Calculated properties

At the r²SCAN level, the niobium oxide Nb4O5 (#137) shows a ρ of 7.02 g/cm³ and a cohesive energy Ec of 6.85 eV atom⁻¹.
According to r2SCAN+U+rVV10, BC9N2 (#8) has a ρ of 2.24 g/cm³, an energy relative to the most stable decomposition products of 111 meV atom⁻¹ and a density of states at the Fermi energy of 0.05 per eV per atom.
At the r²SCAN level, Bi6O12Se (#148) shows an incompressibility of 77 GPa.
At the r2SCAN+rVV10, against HSE06's band edges level, an interstitial H atom in lanthanum magnesium silver arsenide LaMgAgAs2 (#156) shows a position of the defect's donor level below E_CBM of 0.99 eV, an energy of the defect's acceptor level (E_VBM = 0) of 0.17 eV, a distance of the deepest charge transition level from the closer band edge of 0.17 eV and a ΔE_form(H_i, q = +1) at the VBM of 1.35 eV.
According to BEEF-vdW, on RPBE's structures, the (10-10) facet of tantalum carbide TaC (#194) (slab: large) has an energy of adsorption Ead of oxygen at the BEEF-vdW level of -1.97 eV.
At the r²SCAN level, B2O7Zn4 (#210) shows a volume per atom of 11 Å³ per atom.
According to r²SCAN, the AsCd11HLi18S39Sn9(-111) surface (#1) has a surface energy γ of 0.3 J/m2.
At the r²SCAN level, the titanium tin boride Ti5Sn2B8 (#187) shows a formation enthalpy of -0.9 eV atom⁻¹.
At the r²SCAN level, the rhodium hafnium fluoride RhHfF7 (#14) shows a ρ of 6.05 g/cm³, an energy relative to the most stable decomposition products of 46 meV atom⁻¹ and a cohesive energy Ec of 5.02 eV atom⁻¹.
At the r²SCAN level, Ag2CdGeO4 (I-42m) shows a formation enthalpy of -1.0 eV atom⁻¹.
According to BEEF-vdW, bixbyite Al2O3 (Ia-3) has a net magnetization of 0.0 μB/atom.
According to r²SCAN, the (100) facet of cesium magnesium molybdenum oxide Cs2Mg2Mo3O12 (#198) has a surface energy γ of 0.5 J/m2.
At the r²SCAN level, intermetallic Zr5AgHg2 (#140) shows a formation enthalpy of -0.1 eV atom⁻¹.
At the r²SCAN level, N2SiZr4 (#63) shows an incompressibility of 185 GPa.
According to r²SCAN, the intermetallic CuAu6Al2(010) surface (#69) has a DFT-r2SCAN adsorption energy of atomic hydrogen of 0.27 eV, an adsorption energy of CO calculated with the r²SCAN functional of -0.46 eV and a r2SCAN adsorption energy of H relative to that of CO of 0.73 eV.
According to r²SCAN, ZnGeSe3 (P2221) has a G-modulus of 21 GPa and a modulus of elasticity in tension of 53 GPa.
At the r²SCAN level, B20 CoGe (P213) (remark: the magnetic order is undecided) shows a maximum on-site magnetic moment of 0.50 Bohr magnetons, a spontaneous magnetization of 0.00 T, an absolute DOS spin polarization at EF of 0.00 % and a ferromagnetic stabilization energy relative to the lowest competing magnetic order of -2.6 meV per magnetic atom.
At the r²SCAN level, intermetallic ThCoGa (#12) shows a ρ of 10.39 g/cm³, a cohesive energy Ec of 4.97 eV atom⁻¹ and a density of states at the Fermi energy of 0.456 per eV per atom.
At the r2SCAN+rVV10 level, the (0001) facet of calcium tin sulfide CaSnS2 (#166) (another cut) (remark: may be polar) shows a surface energy γ of 1.9 J/m2.
According to HSE, BaN2Si (#64) has a computed direct band gap of 4.28 eV. In the lab, it shows a band gap of 4.1 eV (powder, diffuse reflectance).
At the r²SCAN level, the yttrium indium sulfide YInS2 (#166) shows a formation enthalpy of -1.6 eV atom⁻¹.
At the r²SCAN level, the titanium gallium carbide Ti8GaC4 (#87) shows a G-modulus of 72 GPa and a modulus of elasticity in tension of 186 GPa.
At the r²SCAN level, intermetallic Cu2In3Sn (#42) shows an incompressibility of 74 GPa.
At the r²SCAN level, Ti8Ga5C4 (P-6m2) shows a net magnetization of 0.0 μB/atom.
According to r²SCAN, O2Si (#141) has a formation enthalpy of -2.8 eV atom⁻¹. In experiments on O2Si (alpha quartz, P3121), the formation enthalpy is -910.94 kJ/mol.
According to r²SCAN, intermetallic MgRh3Ga2 (#164) has a ρ of 9.52 g/cm³, an energy relative to the most stable decomposition products of -14 meV atom⁻¹, a cohesive energy Ec of 4.73 eV atom⁻¹ and a density of states at the Fermi energy of 0.21 per eV per atom.
At the r²SCAN level, the yttrium tungsten nitride YWN3 (#206) shows a net magnetization of 0.0 μB/atom.
According to HSE, BrPS2Zn4 (#82) has a net magnetization of 0.0 μB/atom.
According to r2SCAN+rVV10, the As4In4Te5Zn5(192) surface (#44) has a surface energy γ of 0.6 J/m2.
According to r2SCANh, CuPt-type In0.5Ga0.5P has a formation enthalpy of -0.4 eV atom⁻¹.
At the r2SCAN+U level, the lead cobalt fluoride PbCo6F14 (#148) shows a ρ of 5.78 g/cm³ and an energy relative to the most stable decomposition products of 89 meV atom⁻¹.
According to r²SCAN, ordered Ba0.5Ca0.5CO3 (#11) has a ρ of 3.70 g/cm³, an energy relative to the most stable decomposition products of -3 meV atom⁻¹ and a cohesive energy Ec of 6.08 eV atom⁻¹. When it is measured, the density is 3.65 g/cm³ (barytocalcite, calculated from X-ray cell).